Calculated properties

DFT-PBE run on normal spinel Zn2SnO4 [Fd-3m, cubic] finished: unit-cell edge length a = 8.756 Å; vs experiment: a = 8.7 Å (spinel, inverse spinel)
DFT-r2SCAN run on orthorhombic Sn2GeSiO8 [Imm2, orthorhombic], Bi dopant on a Sn site (site 2 of 2), Bi doping level: 25% finished: unit-cell edge length a = 6.517 Å, cell parameter along the b axis = 6.495 Å, lattice constant c = 6.081 Å, ⟨d⟩ from the doped site to its 6 NNs = 2.148 Å, ΔV/V (per-atom volumes) = 3.502 %
DFT-r2SCAN run on chalcopyrite LiInTe2 [I-42d, tetragonal] finished: unit-cell edge length a = 6.488 Å, lattice constant c = 12.67 Å; vs experiment: a = 6.398, c = 12.46 Å
DFT-r2SCAN run on trigonal CdZnS2 [P3m1, trigonal] finished: unit-cell edge length a = 3.966 Å, lattice constant c = 6.580 Å, density = 4.483 g/cm^3, mean nearest-neighbour (NN) spacing = 2.388 Å, minimum nearest-neighbour distance = 2.326 Å
r²SCAN+D3(BJ) run on monoclinic Sb4Se3Te3 [C2/m, monoclinic] finished: unit-cell edge length a = 20.16 Å, cell parameter along the b axis = 4.153 Å, lattice constant c = 7.191 Å, density = 6.143 g/cm^3, mean nearest-neighbour (NN) spacing = 2.886 Å, conventional unit cell angle β = 96.37 deg
DFT-PBE run on Hf3As2S3 [P-62m], P substituting for As, 1 in 6 finished: unit-cell edge length a = 7.161 Å, lattice constant c = 3.671 Å, ⟨d⟩ from the doped site to its 6 NNs = 2.816 Å, ΔV/V (per-atom volumes) = -0.967 %
r²SCAN+D3(BJ) run on trigonal Mo2SSe2Te [P3m1, trigonal], As dopant on a Se site (site 1 of 2), 1 out of 8 finished: unit-cell edge length a = 3.338 Å, lattice constant c = 12.84 Å, ⟨d⟩ from the doped site to its 3 NNs = 2.529 Å, ΔV/V (per-atom volumes) = -1.079 %
DFT-r2SCAN run on orthorhombic InGa2As3 [Cmc21, orthorhombic] finished: unit-cell edge length a = 12.29 Å, cell parameter along the b axis = 7.099 Å, lattice constant c = 6.740 Å, density = 5.411 g/cm^3, mean nearest-neighbour (NN) spacing = 2.484 Å, minimum nearest-neighbour distance = 2.453 Å
PBE+D3(BJ) run on hexagonal ReSTe [P63mc, hexagonal] finished: unit-cell edge length a = 3.236 Å, lattice constant c = 13.12 Å, density = 9.651 g/cm^3, mean nearest-neighbour (NN) spacing = 2.500 Å, avg. interlayer spacing = 6.561 Å
DFT-PBEsol run on hexagonal TaSi2 finished: unit-cell edge length a = 4.769 Å, lattice constant c = 6.562 Å, density = 9.138 g/cm^3, mean nearest-neighbour (NN) spacing = 2.569 Å, minimum nearest-neighbour distance = 2.553 Å; vs experiment: a = 4.773, c = 6.552 Å (CrSi2 type), density = 9.14 g/cm³ (hexagonal, theoretical density)
DFT-PBEsol run on monoclinic AlGaAs2 [Cm, monoclinic] finished: unit-cell edge length a = 6.941 Å, cell parameter along the b axis = 4.008 Å, lattice constant c = 6.941 Å, density = 4.498 g/cm^3, mean nearest-neighbour (NN) spacing = 2.453 Å, mean interatomic distance between aluminum and its 4 nearest neighbouring atoms = 2.453 Å
DFT-r2SCAN run on rhombohedral ScBi2FeO6 [R3, rhombohedral] (remark: not the ground state) finished: unit-cell edge length a = 5.672 Å, lattice constant c = 14.18 Å
DFT-PBEsol run on β-brass (CuZn) [Pm-3m], Fe substituting for Cu, 25% Fe finished: unit-cell edge length a = 2.889 Å, ⟨d⟩ from the doped site to its 8 NNs = 2.502 Å, ΔV/V (per-atom volumes) = -1.715 %
DFT-PBE run on monoclinic Al4HfZrC5 [Cm, monoclinic], Sn dopant on an Al site (site 1 of 4), 1 out of 12 finished: unit-cell edge length a = 5.821 Å, cell parameter along the b axis = 3.361 Å, lattice constant c = 13.94 Å, ⟨d⟩ from the doped site to its 4 NNs = 2.153 Å, ΔV/V (per-atom volumes) = 1.989 %
DFT-PBEsol run on monoclinic Ge2Si5 [Cm, monoclinic] finished: unit-cell edge length a = 6.730 Å, cell parameter along the b axis = 3.886 Å, lattice constant c = 22.30 Å
DFT-r2SCAN run on tetragonal TiZrCN [P4/mmm, tetragonal] finished: unit-cell edge length a = 3.206 Å, lattice constant c = 4.435 Å, density = 6.016 g/cm^3, mean nearest-neighbour (NN) spacing = 2.218 Å, minimum nearest-neighbour distance = 2.218 Å
DFT-PBEsol run on rhombohedral Nb4C3 [R-3m, rhombohedral], B dopant on a C site (site 2 of 2), 1 out of 12 finished: unit-cell edge length a = 3.124 Å, lattice constant c = 30.51 Å, ⟨d⟩ from the doped site to its 6 NNs = 2.256 Å, ΔV/V (per-atom volumes) = 0.524 %
DFT-PBE run on tetragonal PdCoSi4 [P4/mmm, tetragonal], Cu dopant on a Co site, Cu doping level: 25% finished: unit-cell edge length a = 3.847 Å, lattice constant c = 5.953 Å, ⟨d⟩ from the doped site to its 8 NNs = 2.425 Å, ΔV/V (per-atom volumes) = 1.973 %
DFT-PBEsol run on tetragonal KLaRuO4 [I4mm, tetragonal], N dopant on an O site (next to 1 Ru), 5% N-doped, under +3% (001) epitaxial strain finished: unit-cell edge length a = 3.970 Å, lattice constant c = 12.29 Å, mean nearest-neighbor distance dNN of the dopant site = 1.734 Å, ΔV/V (per-atom volumes) = 0.169 %
DFT-PBE run on monoclinic LaYTa2O8 [P2, monoclinic] finished: unit-cell edge length a = 5.243 Å, cell parameter along the b axis = 5.668 Å, lattice constant c = 5.427 Å
DFT (LDA) run on tetragonal Y2CoGa8 [P4/mmm, tetragonal], In dopant on a Ga site (site 3 of 3), In doping level: 12.5% finished: unit-cell edge length a = 4.196 Å, lattice constant c = 10.87 Å, ⟨d⟩ from the doped site to its 12 NNs = 2.982 Å, ΔV/V (per-atom volumes) = 3.616 %
DFT-PBEsol run on tetragonal Pb2ZrTiO6 [I4mm, tetragonal] finished: unit-cell edge length a = 5.664 Å, lattice constant c = 8.292 Å, density = 8.107 g/cm^3, mean nearest-neighbour (NN) spacing = 2.049 Å, mean interatomic distance between lead and its 8 nearest neighbouring atoms = 2.705 Å
DFT-r2SCAN run on Cu2S [P43212], P substituting for S, 12.5% P finished: unit-cell edge length a = 4.060 Å, lattice constant c = 10.60 Å, ⟨d⟩ from the doped site to its 6 NNs = 2.269 Å, ΔV/V (per-atom volumes) = 0.026 %
DFT-r2SCAN run on monoclinic InAl2N3 [Cm, monoclinic] finished: unit-cell edge length a = 12.00 Å, cell parameter along the b axis = 3.233 Å, lattice constant c = 7.715 Å
DFT-r2SCAN run on monoclinic Sc3Al2N5 [C2/m, monoclinic] finished: unit-cell edge length a = 10.19 Å, cell parameter along the b axis = 3.080 Å, lattice constant c = 7.529 Å
DFT-PBE run on monoclinic Ru2CoNiAl2 [P2/m, monoclinic] finished: unit-cell edge length a = 4.092 Å, cell parameter along the b axis = 2.999 Å, lattice constant c = 6.517 Å, density = 8.173 g/cm^3, mean nearest-neighbour (NN) spacing = 2.498 Å, mean interatomic distance between nickel and its 8 nearest neighbouring atoms = 2.525 Å
DFT-PBEsol run on pyrite-type CuSe2 finished: unit-cell edge length a = 6.049 Å; vs experiment: a = 6.123 Å (pyrite, synthesized under high pressure)
DFT-PBEsol run on wurtzite AlN, biaxially strained by -0.5% in the (0001) plane finished: unit-cell edge length a = 3.098 Å, lattice constant c = 4.998 Å; vs experiment: unstrained AlN (P63mc): a = 3.111, c = 4.978 Å
DFT-r2SCAN run on monoclinic HfZrN2 [Pm, monoclinic], C dopant on a N site (site 1 of 6), 1 out of 12 finished: unit-cell edge length a = 5.595 Å, cell parameter along the b axis = 3.227 Å, lattice constant c = 7.912 Å, ⟨d⟩ from the doped site to its 6 NNs = 2.268 Å, ΔV/V (per-atom volumes) = 0.642 %
DFT-r2SCAN run on monoclinic Ga3P2As [Cm, monoclinic], S dopant on an As site (site 2 of 2), 1 out of 6 finished: unit-cell edge length a = 12.90 Å, cell parameter along the b axis = 3.898 Å, lattice constant c = 11.07 Å, ⟨d⟩ from the doped site to its 4 NNs = 2.454 Å, ΔV/V (per-atom volumes) = -0.237 %
DFT-PBEsol run on NiAs, (11-20)-cut slab, around 7 Å in thickness finished: unit-cell edge length a = 4.951 Å, cell parameter along the b axis = 6.236 Å, mean nearest-neighbour (NN) spacing = 2.327 Å, z_max − z_min of the atomic positions = 5.506 Å
PBE+D3(BJ) run on triclinic BiI [P-1, triclinic] finished: unit-cell edge length a = 4.387 Å, cell parameter along the b axis = 7.493 Å, lattice constant c = 19.91 Å